Simulation summary

At the DFT-PBE level, PtCrSb2(10-10) [P-3m1, No. 164] (14.3 Å film) shows an electron work function of 4.65 eV. According to DFT-r2SCAN, lacunar spinel V4GaS8(001) [F-43m, No. 216] (9.6 Å film) has a magnetic moment per atom of 0.38 Bohr magnetons per atom. At the DFT-PBEsol level, Hf2ZrVTiN5 [Imm2] shows a calculated Eg of 0.00 eV. At the DFT (LDA) level, the point defect v_Zn^{0} (site 5 of 5) in 15R-zinc sulfide (40-atom cell, S-rich) shows a formation energy E_f of 2.13 eV. At the DFT-PBEsol level, KBiS2 [R-3m] shows a calculated Eg of 1.34 eV. Measurements on it find an optical gap of 1.55 eV (at room temperature, by diffuse reflectance, on a powder). According to DFT (LDA), WMoSe4 [P-3m1, No. 164] has a calculated max. energy gap near EF of 0.815 eV and a calculated HOMO-LUMO gap of 0.815 eV. In experiments on Mo0.5W0.5Se2 (monolayer, P63/mmc), the optical gap is 1.65 eV (monolayer, 12 K, photoluminescence). According to DFT-r2SCAN, NiCu2(010) [Immm, No. 71] (7.0 Å film) has an E_surf of 2.06 J m-2. According to DFT-r2SCAN, Al2PAs(11-20) [R3m, No. 160] (15.8 Å film) has a calculated smallest direct gap of 1.800 eV. At the DFT-PBEsol level, the point defect Nb_Ti in Sr3ZrTi2O9 [P-3, No. 147] (1 in 6) shows a unit cell dimension a of 5.626 angstrom, a c-axis length of 6.908 angstrom, an average distance from the dopant site to its 6 nearest neighbors of 1.972 angstrom and a relative change in volume per atom of 1.187 %. At the PET-OMAD-S (machine-learned potential) level, InGaAlAs3(11-20) [P3m1, No. 156] (4.1 Å film) shows an E_surf of 0.54 J m-2. According to DFT-PBEsol, the point defect N_i^{0} in HfZr5N6 [C2/m, No. 12] (24-atom cell) has a density of electronic states g(E) within roughly 0.4 eV on either side of the Fermi level of 0.267 states/eV per atom. According to DFT-r2SCAN, the point defect Cl_O (6-fold site) in Sr2GaTaO6 (strontium gallium tantalate) [I4/m, No. 87] (1 in 24) (remark: doubtful: it includes the strain energy of another functional's geometry) has a substitutional energy of 5.84 eV. At the DFT-PBEsol level, L12 Fe3Pt(111) (4.2 Å film) shows a magnetic moment per atom of 2.23 Bohr magnetons per atom. According to PBE+D3(BJ), an isolated sheet of TiSSe [P6_3mc, No. 186] (3 layers) has a mean nearest-neighbor separation of 2.469 angstrom, a thickness d from the bottommost to the topmost atom of 15.32 angstrom and a mean interlayer spacing ⟨d⟩ of 6.098 angstrom. At the DFT-PBE level, rock-salt yttrium nitride(110) (15.6 Å film) shows a mean nearest-neighbor separation of 2.350 angstrom, a slab thickness between the outermost nuclei of 13.65 angstrom and a minimum nearest-neighbour distance of 2.268 angstrom. According to DFT-PBEsol, a neutral B interstitial in BaRu2P2 [I4/mmm] (25-atom cell, from the pure elements) has a formation energy E_f of 1.45 eV.